DFT results

compound; symmetry; case; theory; remark; volume [Å³ per atom]; measured
NpCo₂Ge₂; I4/mmm, #139; -; HSE12s; doubtful; 17.4; -
VCo₅Al₂; R3̄m, #166; -; r2SCAN; doubtful; 11.5; -
HfWO4; I-4m2; -; vdW-DF3-opt1; -; 12.4; -
SrCoPdO₆; P3̄1m, #162; -; PBEsol; -; 12.9; -
ZnGeP2; Fdd2; -; SevenNet-l3i5 (machine-learned potential); -; 20.5; ZnGeP2 (I-42d): volume 20.05 Å³/atom (diffraction)
NaScTe₂; P6₃/mmc, #194; -; HSE12s; -; 29.3; -
YZnIn₂; P4/nmm, #129; -; r2SCAN; -; 23.0; -
Ta₂NiMo₆; C2/m, #12; -; PBEsol; -; 15.4; -
Ta₅WCo₄; P4/mmm, #123; -; HSE06; -; 14.5; -
C₁₆H₁₁N₃; P1̄, #2; at p = 4 GPa; rVV10; doubtful: the cell isn't fully relaxed; 8.1; C16H11N3 (P-1) at ambient pressure: volume 9.89 Å³/atom (293 K, diffraction)
VFe₆Ni₇; P4/mmm, #123; -; PET-OMat-S (machine-learned potential); -; 11.3; -
Nb₃W₄Mo; P4/mmm, #123; uniaxial strain ε = -3% along [110]; SCAN+rVV10; -; 16.1; -
orthorhombic I; Cmce; -; r2SCAN+D3(BJ); -; 41.6; volume 41.15 Å³/atom (100 K, diffraction)
SiCl₃; R3̄, #148; at p = 1.5 GPa; LDA; -; 23.4; -
Cr3B4; Immm; -; r2SCAN; -; 7.8; volume 8.20 Å³/atom (diffraction)
BaSnCl4; P4/mmm; -; r2SCANh; -; 30.0; -